Calculated properties

Formula	Symmetry	Case	Theory	Remark	Result	measured
monoclinic aluminium tantalate(001) slab	#12	12.3 Å film	PBE0@PBE	-	electron affinity χ 2.00 eV	-
rhombohedral As3 Cd4 Cs1(11-20) slab	#166	6.7 Å film	PBEsol	-	surface energy σ 0.42 J/m2	-
orthorhombic Ir2 Mo1 Si2 Zr1	#26	-	PBEsol	-	lattice parameter along the a axis 3.849 Å; b-axis lattice constant 7.247 Å; c 6.387 Å; ρ_calc 11.70 g/cm³; mean NN distance 2.473 Å; min. internuclear distance 2.348 Å	-
tetragonal Ge2 Hf1 O8 Zr1	#82	-	PBEsol	-	calculated widest band gap in the vicinity of the Fermi level 3.858 eV; calculated energy gap between occupied and unoccupied states 3.858 eV	-
monoclinic Cd2 Mg2 Te5 Zn1	#8	neutral cadmium vacancy (site 1 of 2), 30-atom cell	PBEsol	doubtful: the moment doesn't fit the electron count, so bands are partly filled on this k-mesh	net spin magnetisation per cell 0.725 μ_B; largest on-site spin moment 0.096 μ_B	-
Ti2ZrRuO8	Immm	-	rVV10	doubtful: it includes the strain energy of another functional's geometry	mixing energy relative to TiRuO4 and TiZrO4 in the Cmmm structure 11.27 meV/atom	-
Ti2CN	P4/mmm	(110) surface, 8.5 Å film	PBE	doubtful: it includes the strain energy of another functional's geometry	surface energy σ 1.31 J/m2	-
La4Bi3	I-43d	Mg substituting for Bi, 8.33% Mg	r2SCAN	-	density of states within about 0.4 eV of the Fermi energy 0.987 states/eV per atom	-
Janus SnSSe	-	-	r²SCAN+D3(BJ)	-	lattice parameter along the a axis 3.742 Å; c 6.090 Å	-
monoclinic Co1 Hf1 Ni1 Si2	#12	gallium incorporated on the silicon sublattice (next to 3 Co, 1 Ni and 1 Si), 1 in 12	optB86b-vdW	-	density of states within about 0.4 eV of the Fermi energy 0.633 states/eV per atom	-
monoclinic Pb2 S3 Se3 Sn4	#6	neutral tin-on-lead antisite (next to 4 S and 2 Se), 24-atom cell, from the pure elements	PBEsol	-	ΔEf 0.16 eV	-
β-indium monoselenide	#194	-	r²SCAN+D3(BJ)	-	lattice parameter along the a axis 4.021 Å; c 16.95 Å	a = 4, c = 16.62 Å (β, exfoliated flakes, X-ray diffraction)
cubic Cu2 Ni1(110) slab	#225	7.5 Å film	r²SCAN+rVV10	-	work function 4.84 eV	-
rhombohedral C2 Co1 Ni1 O6	#148	copper incorporated on the nickel sublattice, 1 in 4	PBE	doubtful: the moment doesn't fit the electron count, so bands are partly filled on this k-mesh	net spin magnetisation per cell 6.17 μ_B; largest on-site spin moment 2.602 μ_B	-
monoclinic Bi2 S6 Sb1 Y1	#8	2D sheet, 1 layer	HSE06@PBE	doubtful	electron affinity χ 4.59 eV	-
rhombohedral ordered GeTe0.75Se0.25	#160	-	PBEsol	-	atomic volume 26.4 Å^3/atom	-
Sn4Ge10SiC	Pm	-	PBEsol	-	average distance between Si and its 4 nearest neighbours 2.361 Å; average distance between C and its 4 nearest neighbours 2.239 Å	-
trigonal Ca1 Ga1 Ge1 H1(11-20) slab	#156	4.2 Å film	LAK	-	calculated minimum direct band gap 1.349 eV	-
Co1 Fe1	-	(110) slab, about 10 Å thick, with Pt for the outermost Fe	PBEsol	-	calculated energy band gap 0.00 eV	-
orthorhombic Bi1 Nb1 O12 Pb4 Sc2	#25	-	PBEsol	-	hole effective mass mh* harmonically averaged over directions 0.675 m₀	-
trigonal Cd1 O6 Zn5	#156	-	HSE06+D3(BJ)-ATM	-	calculated widest band gap in the vicinity of the Fermi level 1.692 eV; calculated energy gap between occupied and unoccupied states 1.692 eV	-
triclinic As3 Be4 Ca2 P1	#1	tellurium incorporated on the arsenic sublattice (site 2 of 3), 1 in 15	PBE+D3	-	calculated widest band gap in the vicinity of the Fermi level 0.632 eV; calculated energy gap between occupied and unoccupied states 0.000 eV	-
GeSi2O6	C2	Ga substituting for Ge, 1 in 4	PET-OMat-S (machine-learned potential)	-	substitutional energy 1.24 eV	-
rhombohedral Al1 Cu1(11-20) slab	#166	8.2 Å film	r2SCAN	-	calculated energy band gap 0.00 eV	bulk Al1 Cu1 (C2/m): band gap = 0 eV (metallic, no gap)
tetragonal Al1 Si3 Ti4	#139	-	rev-vdW-DF2	-	density of states within about 0.4 eV of the Fermi energy 0.615 states/eV per atom	-
ScInN2	Pmmn	-	GW (G0W0@PBE)	-	calculated energy band gap 2.62 eV	-
Ni2B	I4/mcm	neutral B vacancy, 24-atom cell	PBEsol	-	density of states within about 0.4 eV of the Fermi energy 0.715 states/eV per atom	-
trigonal Hf3 S3 Se7 Zr2	#156	neutral selenium-on-sulfur antisite (site 3 of 3), 45-atom cell, from the pure elements	r2SCAN	doubtful: it includes the strain energy of another functional's geometry	ΔEf 0.43 eV	-
ordered MoSi0.5Ge0.5	-	(100) slab, about 10 Å thick, with W for the outermost Mo	r2SCAN	-	density of states within about 0.2 eV of the Fermi energy 0.648 states/eV per atom	-
wurtzite CdS	P63mc	-	SevenNet-l3i5+D3(BJ) (machine-learned potential)	-	atomic volume 25.3 Å^3/atom	volume = 25.12 Å³/atom (diffraction)
monoclinic Ag1 I4 In1	#10	-	PET-OMAD-S+D3(BJ) (machine-learned potential)	-	VRH shear modulus G 10.84 GPa; aggregate Young's modulus Y (VRH) 28.41 GPa; polycrystalline Poisson's ratio ν (Hill average) 0.311	-
Hf2ZrCN2	Imm2	-	PET-OMAD-S (machine-learned potential)	-	atomic volume 11.8 Å^3/atom	-